trigonal SrBi2O6 [P-31m]
functional: rev-vdW-DF2
volume: 16 Å³ per atom
measured: volume = 15.77 Å³/atom (diffraction)

orthorhombic CsCu2I3 [Cmcm]
functional: r²SCAN+D4
volume: 35 Å³ per atom
measured: volume = 34.94 Å³/atom (diffraction)